DFT (PBEsol) run on beryllium cadmium oxide BeCd2O3 in Imm2, no. 44 finished: mass density = 6.341 g/cc, average nearest-neighbor distance = 1.835 Å, a = 3.127 Å, unit cell dimension b = 9.843 Å, unit cell dimension c = 4.796 Å, mean Cd-site bond distance (CN = 4) = 2.185 Å
r2SCAN meta-GGA run on LiYPtPb intermetallic in F-43m, no. 216 finished: V/N = 19.6 Å^3/atom
DFT (PBEsol) run on BaSn2O3 in C2/c, +2.25% shear strain between [001] and [010] finished: frequency of the lowest Γ-point optical mode (negative values denote imaginary frequencies) = 42.73 cm^-1, direction-averaged optical dielectric constant = 6.203, long-wavelength index of refraction (isotropic average) = 2.491
DFT (PBEsol) run on BaAg2InSn intermetallic in I-4m2, no. 119 finished: DOS near E_F (about ±0.2 eV) = 0.533 states/eV per atom, arithmetic mean of the Voigt and Reuss shear moduli = 20.37 GPa, Hill-averaged Young's modulus = 54.24 GPa, elastic stiffness c11 = 82.00 GPa, elastic stiffness c12 = 24.74 GPa, elastic stiffness c13 = 50.10 GPa
r2SCAN meta-GGA run on lead cadmium tin sulfide Pb3CdSnS5 in R3m, no. 160 (remark: without LO-TO splitting) finished: highest-frequency Γ mode without LO–TO splitting = 247 cm^-1
rVV10 run on VMoSe2Te2 in P-6m2 finished: enthalpy of formation = -0.37 eV per atom
DFT (PBEsol) run on C54 titanium disilicide, +2.4% uniaxial strain along [001], other dimensions held finished: DOS near E_F (about ±0.2 eV) = 0.387 states/eV per atom, directionally averaged bare plasma frequency = 5.071 eV, directionally averaged resistivity–mean free path product = 12.01 10⁻¹⁶ Ω m², tension-positive uniaxial stress = 9.226 GPa; vs observed: unstrained TiSi2 (Fddd): plasma energy = 4.2 eV (Drude fit to optical constants)
r2SCAN meta-GGA run on lutetium monosilicide in Cmcm, no. 63 (remark: without LO-TO splitting) finished: highest-frequency Γ mode without LO–TO splitting = 362 cm^-1
DFT-LDA run on cesium lutetium oxide CsLuO2 in P6_3/mmc, no. 194 finished: directionally averaged hole effective mass (harmonic mean) = 1.116 m₀
HSE06 hybrid DFT run on TaTiCN in Pmm2 finished: DOS near E_F (about ±0.2 eV) = 0.456 states/eV per atom, ⟨v_F⟩ = 3.546 10⁵ m/s
HSE06 hybrid DFT run on Mg3Au2Cu in Cmmm finished: frequency of the lowest Γ-point optical mode (negative values denote imaginary frequencies) = 41.68 cm^-1
PET-OMat-S (machine-learned potential) run on InGa2As3 in C2221 finished: V/N = 25.7 Å^3/atom